Calculated properties

- BaSrZr2O6 (Fmm2, orthorhombic): rigid-ion Morse (force field) (remark: doubtful: the cells may differ in a second way, such as a distortion that only some of them made, so their differences needn't come from the stated change) mean atomic volume 14.5 Å^3/atom
- PbSi3C2Ge2 (Cm, monoclinic): GFN1-xTB (tight binding) mean atomic volume 19.1 Å^3/atom
- SnPbSeTe (P4/mmm): PBEsol mean atomic volume 29.9 Å^3/atom
- inverse trirutile Cr2TeO6, (001) biaxial strain, ε = +1.5%: PBE (remark: not the ground state) mean atomic volume 11.0 Å^3/atom; vs lab value: unstrained Cr2TeO6 (P42/mnm): volume = 10.35 Å³/atom (diffraction)
- NbSiAs (P4/nmm, tetragonal): PBE mean atomic volume 16.3 Å^3/atom; vs lab value: volume = 16.04 Å³/atom (diffraction)
- tsumoite (BiTe), (0001) biaxial strain, ε = -1%: GFN1-xTB (tight binding) mean atomic volume 30.7 Å^3/atom; vs lab value: unstrained BiTe (P-3m1): volume = 33.94 Å³/atom (diffraction)
- TiHfCSi (R3m, rhombohedral): SevenNet-l3i5 (machine-learned potential) mean atomic volume 14.3 Å^3/atom
- TlI (Fm-3m, cubic): PBE mean atomic volume 44.9 Å^3/atom; vs lab value: TlI (Pm-3m): volume = 36.99 Å³/atom (diffraction)